DFT results

Crystal, Symmetry, System, Method, Remark, Result, experimental value
Mn2Ga4O9, Pbam, -, PBE+U, -, heat of formation -1.99 eV per atom, -
Co1 Ni2 Si6, No. 139, at 4.5 GPa, CHGNet 0.3.0 (machine-learned potential), -, mean atomic volume 12.7 Å3/atom, -
delafossite CuInO2, R-3m, "+1.6% biaxial strain in the (10-10) plane, other dimensions held", PET-MAD-S 1.6 (machine-learned potential), -, E_strain 7.450 meV per atom; mean in-plane stress σ∥ (positive = tensile) 5.280 GPa, -
Fe4 La1 Si4 Ti1, No. 12, "+3% uniaxial strain along [010], other dimensions held", DFT-PBE, -, "electronic density of states near the Fermi level (within about 0.2 eV) 0.903 states/eV per atom; E_strain 8.312 meV per atom; σ (uniaxial, tension positive) 6.327 GPa", -
SbSBr, Pnma, -, DFT (LDA), -, reciprocal of the direction-averaged inverse hole effective mass 0.536 m0, -
O4 Si1 Sn1, No. 216, -, DFT-PBEsol, -, mean atomic volume 22.4 Å3/atom, -
Ni1 S3, No. 47, -, DFT-PBEsol, -, heat of formation -0.01 eV per atom, -
O3 Ru1 Sr1, No. 140, -2.4% uniaxial strain along [100], DFT-PBEsol, -, "electronic density of states near the Fermi level (within about 0.2 eV) 0.544 states/eV per atom; spin polarisation of the electronic states near the Fermi level -17.92 %; largest local magnetic moment (spin contribution) 1.094 μ_B; E_strain 4.346 meV per atom; σ (uniaxial, tension positive) -4.651 GPa", "unstrained O3 Ru1 Sr1 (Pnma): ordered moment 1.4 μB (for Ru, neutron powder diffraction)"
Al1 In1 P2, No. 115, +0.5% uniaxial strain along [001], revPBE+D3(BJ), -, computed VBM–CBM gap 1.64 eV, "In0.5Al0.5P (zincblende random alloy, F-43m): smallest direct gap 2.6 eV (film, low-temperature optical absorption)"
Ge1 S7 Sb1 Y3, No. 156, -, rVV10, -, average electron effective mass 0.39 m0, -
Re4 S3 Se3 Te2, No. 156, on the lattice of W4S3Se3Te2, DFT (LDA), -, net spin moment 0.00 μB/atom, -
Ca2 F1 Mn1 O3, No. 129, -, DFT (r2SCAN), -, net spin moment 0.57 μB/atom, -
K1 Ni3 Sn3, No. 59, -, DFT-PBE, -, mean atomic volume 19.7 Å3/atom, -
Cd5SSe2Te2, R3m, -, SevenNet-l3i5 (machine-learned potential), -, incompressibility 39 GPa, -
Bi1 Sb1 Se2 Te1, No. 160, -, optB88-vdW, without LO-TO splitting, highest-frequency Γ mode without LO–TO splitting 171 1/cm, "highest zone-centre phonon 186.6 cm⁻¹ (5 K, polarised Raman scattering)"
Fe2 Ga1 N1, No. 4, +2% biaxial strain in the (010) plane, DFT-PBEsol, -, mean atomic volume 10.6 Å3/atom, -
Al7 In1 N8, No. 65, -, DFT-PBEsol, doubtful, average electron effective mass 0.39 m0, -
beta-tin Si, No. 141, -, rev-vdW-DF2, -, softest optical mode frequency at q = 0 (negative if unstable) 142.6 1/cm, -
Ge1 Hf1 Si1 Zr1, No. 6, -2% biaxial strain in the (001) plane, DFT-PBEsol, -, electronic density of states near the Fermi level (within about 0.2 eV) 0.296 states/eV per atom; E_strain 11.44 meV per atom; mean in-plane stress σ∥ (positive = tensile) -5.290 GPa, -
Hf2N2O, Cm, +2.25% shear strain between [010] and [100], DFT-PBEsol, -, average electron effective mass 1.18 m0, -
Ga1 S1, -, isolated sheet, DFT (LDA), -, EA 4.09 eV, -
C6 Nb1 Ta5, No. 174, -, rSCAN, -, electronic density of states near the Fermi level (within about 0.4 eV) 0.443 states/eV per atom, -
CsCl-type LaAg, Pm-3m, -, MS2, doubtful: it includes the strain energy of another functional's geometry, heat of formation -0.22 eV per atom, -
Al4 As2 P1 Sb1, No. 160, -, DFT-PBEsol, -, lattice constant a 4.062 Å; lattice parameter c 39.92 Å; ρ 3.585 g/cm³; mean nearest-neighbor separation 2.453 Å; shortest Sb–X distance (X in the first shell) 2.577 Å; longest Sb bond length in the first coordination shell 2.652 Å, -